First-principles data

Compound, Space group, Case, Functional, Remark, Result, observed
ordered MoS1.5Te0.5, P-6m2, biaxially strained by -2% in the (0001) plane, PBE+D3(BJ), -, a 3.163 Å; c-axis lattice parameter 25.19 Å; calculated density 6.327 g/cc; mean nearest-neighbour (NN) spacing 2.474 Å; distance from sulfur to the closest atom in its first coordination shell 2.402 Å; maximum distance from S to its first-shell neighbors 2.404 Å, -
B2CaCo2O7, R3c, -, DFT (r2SCAN), -, net magnetic moment μ 0.1 μB/atom, -
GeGaSbTe4, R3m, -, rVV10, -, E_form 0.0 eV per atom, -
ordered Na2S0.5Se0.5, P4/mmm, biaxially strained by +2% in the (001) plane, GW (G₀W₀@PBE), -, calculated direct band gap 3.787 eV, -
As2Ga3P, Cmc21, -, mBJ, -, CBM effective mass 0.19 m0, -
CsCl-type AlFe, -, biaxially strained by -0.8% in the (001) plane, revPBE, -, electronic DOS in a window of about ±0.2 eV centered on the Fermi energy 1.134 states/eV per atom; avg. Fermi velocity v_F 2.978 10⁵ m/s; spin polarization near E_F -77.36 %; largest single-site spin moment (m_max) 0.754 Bohr magnetons; E_strained − E_unstrained 1.249 meV atom⁻¹; mean in-plane normal stress in the tension-positive convention -1.907 GPa, unstrained AlFe (Pm-3m): ordered moment = 0 μB (for Fe)
ordered GeTe0.5Se0.5, R3m, biaxially strained by -1% in the (0001) plane, DFT (PBEsol), -, lattice strain perpendicular to the (0001) planes 1.045 %, -
tausonite (O3SrTi), -, under uniaxial strain of -1.5% in the [111] direction, DFT (PBEsol), -, V/N 12 Å3/atom, unstrained O3SrTi (Pm-3m): volume = 11.91 Å³/atom (diffraction)
MnSe, R-3m, +2% biaxial (0001) strain at constant perpendicular cell length, WC, doubtful: it includes the strain energy of another functional's geometry, E_strained − E_unstrained 23.43 meV atom⁻¹, -
GeSi11, Pmm2, -, Tersoff (force field), -, incompressibility 96 GPa, -
CaMgTe2, P3m1, +3.6% biaxial (0001) strain at constant perpendicular cell length, DFT (PBEsol), -, mean nearest-neighbour (NN) spacing 2.905 Å; distance from magnesium to the closest atom in its first coordination shell 2.820 Å; maximum distance from Mg to its first-shell neighbors 2.947 Å, -
Mo2SSeTe2, P3m1, -0.75% biaxial strain in the (0001) plane, PBE+D3(BJ), -, lattice strain perpendicular to the (0001) planes 0.311 %, -
Co3Ta, Pm-3m, fixed TaRu3 cell, MS2, -, net magnetic moment μ 0.5 μB/atom, -
O6SnTi2, C2, +2% biaxial (001) strain at constant perpendicular cell length, DFT (PBEsol), -, calculated band gap 3.6 eV, -
AlFeMnPt, F-43m, -, hybrid DFT (HSE06), -, largest single-site spin moment (m_max) 3.737 Bohr magnetons, -
ordered Sn0.5Si0.5O2, F222, biaxially strained by -2% in the (001) plane, rigid-ion Morse (force field), -, V/N 18 Å3/atom, -
C2Mn6SiSn, P4/mmm, -, DFT (PBEsol), -, a 5.362 Å; c-axis lattice parameter 3.770 Å; calculated density 7.665 g/cc; mean nearest-neighbour (NN) spacing 2.042 Å; distance from silicon to the closest atom in its first coordination shell 2.611 Å; maximum distance from Si to its first-shell neighbors 2.681 Å, -
Cd2PSbTe6, Cm, -, PBE+D3(BJ), -, E_form 0.0 eV per atom, -
PdNi2, P-3m1, -, EAM (force field), without LO-TO splitting, highest-frequency Γ mode without LO–TO splitting 259 cm^-1, -
AlAsGaN, P3m1, -, MACE-MPA-0 (machine-learned potential), -, V/N 16 Å3/atom, -
Si3C2Ge, P3m1, at 20 GPa, DFT (LDA), -, electronic DOS in a window of about ±0.4 eV centered on the Fermi energy 0.163 states/eV per atom, -
Ruddlesden-Popper O4SnSr2, I4/mmm, +2% biaxial (100) strain at constant perpendicular cell length, PBE+D3, -, hole effective mass m_h* harmonically averaged over directions 1.394 m0, -
Co2FeSi6, P-3m1, under uniaxial strain of -1% in the [0001] direction, PET-OMat-S (machine-learned potential), -, V/N 13 Å3/atom, -
rhombohedral BiFeO3, R3c, under uniaxial strain of -0.8% in the [0001] direction, DFT (PBE), not the ground state, a 5.566 Å; c-axis lattice parameter 13.74 Å; calculated density 8.458 g/cc; mean nearest-neighbour (NN) spacing 2.057 Å; distance from oxygen to the closest atom in its first coordination shell 1.981 Å; maximum distance from O to its first-shell neighbors 2.044 Å, "unstrained BiFeO3 (R3c): density = 8.4 g/cm³; unstrained BiFeO3 (rhombohedrally distorted perovskite, R3c): a = 5.579, c = 13.869 Å (hexagonal setting, X-ray diffraction)"
CrCsF5, Pmc21, -, DFT (r2SCAN), -, largest single-site spin moment (m_max) 1.960 Bohr magnetons, -
ordered Hg0.5Cd0.5Se, P3m1, +3% [1-100]/[0001] shear strain, DFT (PBEsol), -, E_strained − E_unstrained 0.934 meV atom⁻¹; τ_shear 0.349 GPa, -
Ge3O8Zr, P2/c, "P2/c site ordering, fraction of unlike pairs = 25%", r2SCAN0, doubtful: it includes the strain energy of another functional's geometry, energy relative to the C222 ordering -20.66 meV atom⁻¹, -
AsIn3P2, P3m1, -, PBEsol+D3(BJ), -, E_form -0.1 eV per atom, -
HfN6Ti2Zr3, Amm2, -, DFT (r2SCAN), -, a 4.485 Å; lattice parameter b 4.484 Å; c-axis lattice parameter 13.46 Å; calculated density 7.757 g/cc; mean nearest-neighbour (NN) spacing 2.187 Å; distance from nitrogen to the closest atom in its first coordination shell 2.123 Å, -
La2C3, I-43d, -, DFT (PBEsol), -, E_form -0.2 eV per atom, -
Mg4Mn2Pr5, Pbam, -, DFT (PBE), -, V/N 28 Å3/atom, -
CGe2Si, P3m1, pressurized to 0.5 GPa, rev-vdW-DF2, -, a 3.024 Å; c-axis lattice parameter 8.300 Å; calculated density 4.683 g/cc; mean nearest-neighbour (NN) spacing 2.062 Å; distance from carbon to the closest atom in its first coordination shell 1.850 Å; maximum distance from C to its first-shell neighbors 2.034 Å, -